First-principles data

W2VB4 in Immm, No. 71 by SOGGA => mean atomic volume 9.2 Å³ per atom
LiSi2Sb3 in Imm2, No. 44 by HISS => mean atomic volume 27.3 Å³ per atom
Rb2PdF6 in P-3m1, No. 164, at 5 GPa by SevenNet-l3i5 (machine-learned potential) => mean atomic volume 15.0 Å³ per atom; vs experiment: Rb2PdF6 (Fm-3m) at ambient pressure: volume = 17.48 Å³/atom (diffraction)
TaPd2 in Immm, No. 71, +1.2% biaxial strain in the (001) plane by GGA-PBEsol => mean atomic volume 15.5 Å³ per atom; vs experiment: unstrained TaPd2 (Immm): volume = 15.36 Å³/atom (diffraction)
Sn2Ge2Se3Te in Pm, No. 6, +3% uniaxial strain along [010] by rVV10 => mean atomic volume 28.7 Å³ per atom
C15 Cr2Zr by GGA-PBEsol => mean atomic volume 14.6 Å³ per atom; vs experiment: volume = 15.65 Å³/atom (diffraction)
IrPtNiSi3 in R3m, No. 160 by HSE => mean atomic volume 14.8 Å³ per atom
SrCu2O3 in Cmmm, at 5 GPa by r²SCAN => mean atomic volume 12.5 Å³ per atom
Mg8Te7O in P3m1, No. 156 by PET-MAD-S 1.6 (machine-learned potential) => mean atomic volume 29.7 Å³ per atom
CaYPd2 in P4/mmm, No. 123 by SG4 => mean atomic volume 21.2 Å³ per atom
Au5In in C2/m, No. 12 by PET-OMat-S (machine-learned potential) => mean atomic volume 18.6 Å³ per atom
In3Ga2P2Sb3 in C2, No. 5, +1.6% biaxial strain in the (010) plane by MACE-MPA-0 (machine-learned potential) => mean atomic volume 29.7 Å³ per atom
Hg3ZnTe4 in R3m, No. 160 by SevenNet-0 (machine-learned potential) => mean atomic volume 34.9 Å³ per atom
Ta2W4Mo in R-3m, No. 166, +1.6% uniaxial strain along [0001] by EAM (force field) => mean atomic volume 16.5 Å³ per atom
Heusler ZrPd2Al in Fm-3m, +3% biaxial strain in the (001) plane by WC => mean atomic volume 16.6 Å³ per atom
TiZn3Ga3 in R-3m, No. 166 by PET-MAD-S 1.6 (machine-learned potential) => mean atomic volume 16.5 Å³ per atom
Ga5As4Bi in Imm2, No. 44 by r²SCAN => mean atomic volume 24.4 Å³ per atom
CdHg3S3Se in R3m, No. 160 by Stillinger-Weber (force field) => mean atomic volume 25.8 Å³ per atom
Sr2HfZrO6 in Pm by r²SCANh => mean atomic volume 18.5 Å³ per atom
HfTiRuZn in I4/mmm, No. 139 by HSE => mean atomic volume 16.2 Å³ per atom
Ba2ZnWO6 in Fm-3m, +3.6% biaxial strain in the (110) plane by r²SCAN => mean atomic volume 14.1 Å³ per atom; vs experiment: unstrained Ba2ZnWO6 (Fm-3m): volume = 13.37 Å³/atom (diffraction)
Ga4N3P in P3m1 by r²SCAN => mean atomic volume 13.3 Å³ per atom
Ta3Cr2 in R-3m, No. 166 by r²SCAN => mean atomic volume 15.4 Å³ per atom
TiRu3 in Pm-3m, No. 221 by WC => mean atomic volume 14.0 Å³ per atom
CuAlSe2 in P42/m, No. 84 by WC => mean atomic volume 24.9 Å³ per atom; vs experiment: CuAlSe2 (I-42d): volume = 21.54 Å³/atom (diffraction)
Ta2CoAl3 in R-3m, at 2.5 GPa by r²SCAN+rVV10 => mean atomic volume 14.3 Å³ per atom
ZrMoS3Te in P3m1, No. 156 by vdW-DF2 => mean atomic volume 25.0 Å³ per atom
In4GaN5 in I-4, No. 82 by HSE => mean atomic volume 14.6 Å³ per atom
tetragonal zircon BiVO4, -1.6% biaxial strain in the (001) plane by GGA-PBEsol => mean atomic volume 13.9 Å³ per atom; vs experiment: unstrained BiVO4 (I41/amd): volume = 14.63 Å³/atom (diffraction)
BeZnBr4 in I222, No. 23 by SevenNet-l3i5+D3(BJ) (machine-learned potential) => mean atomic volume 27.8 Å³ per atom
MgPt2Sn in I4/mmm, No. 139 by GGA-PBEsol => mean atomic volume 16.6 Å³ per atom
Fr2ZnF5 in P4/mmm, -1% uniaxial strain along [110] by GGA-PBEsol => mean atomic volume 22.1 Å³ per atom